{"compound": "cubic Co₃O₄", "system": "P = 3 GPa", "expt.": "Co3O4 (Fd-3m) at ambient pressure: volume = 9.43 Å³/atom (301 K, diffraction)", "method": "DFT-PBE", "mean atomic volume [Å³/atom]": 9.3}
{"compound": "goethite (HFeO₂)", "space_group": "No. 62", "expt.": "volume = 8.63 Å³/atom (273 K, diffraction)", "method": "MACE-MPA-0 (machine-learned potential)", "mean atomic volume [Å³/atom]": 9.1}
{"compound": "HfTiB₄", "space_group": "No. 191", "system": "+1.2% uniaxial strain parallel to [0001]", "method": "DFT-PBEsol", "mean atomic volume [Å³/atom]": 9.1}
{"compound": "InGa₃Al₂P₆", "space_group": "No. 115", "system": "(110) in-plane biaxial strain of -2%", "method": "GFN1-xTB (tight binding)", "mean atomic volume [Å³/atom]": 22.1}
{"compound": "fcc Ta", "expt.": "Ta (P-421m): volume = 18.34 Å³/atom (diffraction)", "method": "SevenNet-l3i5 (machine-learned potential)", "mean atomic volume [Å³/atom]": 18.8}
{"compound": "BaGe", "space_group": "Cmcm", "system": "+1% uniaxial strain along [100]", "expt.": "unstrained BaGe (Cmcm): volume = 32.45 Å³/atom (diffraction)", "method": "PET-MAD-S 1.6 (machine-learned potential)", "mean atomic volume [Å³/atom]": 33.3}
{"compound": "NaLuSe₂", "space_group": "No. 166", "method": "DFT (r2SCAN)", "mean atomic volume [Å³/atom]": 24.5}
{"compound": "RbMgScN₂", "space_group": "No. 115", "method": "DFT (LDA)", "mean atomic volume [Å³/atom]": 18.9}
{"compound": "AgNbS₃", "space_group": "No. 161", "method": "DFT (r2SCAN)", "mean atomic volume [Å³/atom]": 20.7}
{"compound": "tetragonal CaTiO₃", "system": "(001) in-plane biaxial strain of +2.4%", "expt.": "unstrained CaTiO3 (I4/mcm): volume = 11.76 Å³/atom (298 K, diffraction)", "method": "DFT-PBEsol", "mean atomic volume [Å³/atom]": 11.4}
{"compound": "MgY₄Ni", "space_group": "No. 216", "method": "DFT-PBE", "mean atomic volume [Å³/atom]": 26.5}
{"compound": "Ta₂HfNbCo₆Ga₂", "space_group": "No. 156", "method": "optB88-vdW", "mean atomic volume [Å³/atom]": 13.4}
{"compound": "Pd", "expt.": "volume = 14.71 Å³/atom (diffraction)", "method": "DFT-PBEsol", "mean atomic volume [Å³/atom]": 14.5}
{"compound": "MgZn₃S₄", "space_group": "No. 156", "method": "DFT-PBEsol", "mean atomic volume [Å³/atom]": 20.0}
{"compound": "CrMnB₈", "space_group": "No. 10", "method": "SevenNet-l3i5 (machine-learned potential)", "mean atomic volume [Å³/atom]": 7.3}
{"compound": "CaPbHfTiO₆", "space_group": "No. 82", "system": "(110) in-plane biaxial strain of -1%", "method": "PET-MAD-S 1.6+D3(BJ) (machine-learned potential)", "mean atomic volume [Å³/atom]": 12.2}
{"compound": "TaMoB₄", "space_group": "No. 187", "method": "DFT-PBE", "mean atomic volume [Å³/atom]": 9.5}
{"compound": "SrAg₂Si₂", "space_group": "No. 139", "expt.": "volume = 20.11 Å³/atom (diffraction)", "method": "DFT-PBEsol", "mean atomic volume [Å³/atom]": 19.5}
{"compound": "MgO", "space_group": "No. 123", "expt.": "MgO (Fm-3m): volume = 9.31 Å³/atom (296 K, diffraction)", "method": "vdW-DF2", "mean atomic volume [Å³/atom]": 15.9}
{"compound": "ZrTiO₄", "space_group": "No. 65", "system": "(001) in-plane biaxial strain of +0.5%", "method": "PET-OMAD-S (machine-learned potential)", "mean atomic volume [Å³/atom]": 11.6}
{"compound": "Pb₂Si₃C₅", "space_group": "No. 8", "method": "DFT-PBE", "mean atomic volume [Å³/atom]": 13.3}
{"compound": "t-HfO₂", "system": "P = 8 GPa", "expt.": "HfO2 (P21/c) at ambient pressure: volume = 11.53 Å³/atom (diffraction)", "method": "DFT (r2SCAN)", "mean atomic volume [Å³/atom]": 10.7}
{"compound": "ZnSbAsO", "space_group": "No. 129", "system": "P = 12 GPa", "method": "DFT-PBEsol", "mean atomic volume [Å³/atom]": 14.9}
{"compound": "VTaC₂", "space_group": "No. 166", "system": "(10-10) in-plane biaxial strain of +1%", "method": "DFT-PBE", "mean atomic volume [Å³/atom]": 10.3}
{"compound": "Th₂Cu", "space_group": "No. 140", "expt.": "volume = 26.00 Å³/atom (diffraction)", "method": "DFT (r2SCAN)", "mean atomic volume [Å³/atom]": 25.5}
{"compound": "B3 MgS", "expt.": "MgS (Fm-3m): volume = 17.61 Å³/atom (diffraction)", "method": "DFT-PBEsol", "mean atomic volume [Å³/atom]": 22.5}
{"compound": "TiVCo2Si2", "space_group": "Pmc21", "method": "DFT-PBE", "mean atomic volume [Å³/atom]": 12.5}
{"compound": "Pb4Se3Te", "space_group": "R-3m", "method": "DFT-PBE", "mean atomic volume [Å³/atom]": 31.2}
{"compound": "Sn2GeSi", "space_group": "Pm", "method": "DFT-PBEsol", "mean atomic volume [Å³/atom]": 28.1}
{"compound": "NbP2", "space_group": "P6/mmm", "method": "PET-OMAD-S (machine-learned potential)", "mean atomic volume [Å³/atom]": 14.4}
{"compound": "RbNaPb₂Cl₆", "space_group": "No. 123", "system": "P = 1.5 GPa", "method": "MACE-MPA-0 (machine-learned potential)", "mean atomic volume [Å³/atom]": 34.5}
{"compound": "Ho3Ni2Al9", "space_group": "Immm", "method": "DFT-PBE", "mean atomic volume [Å³/atom]": 18.0}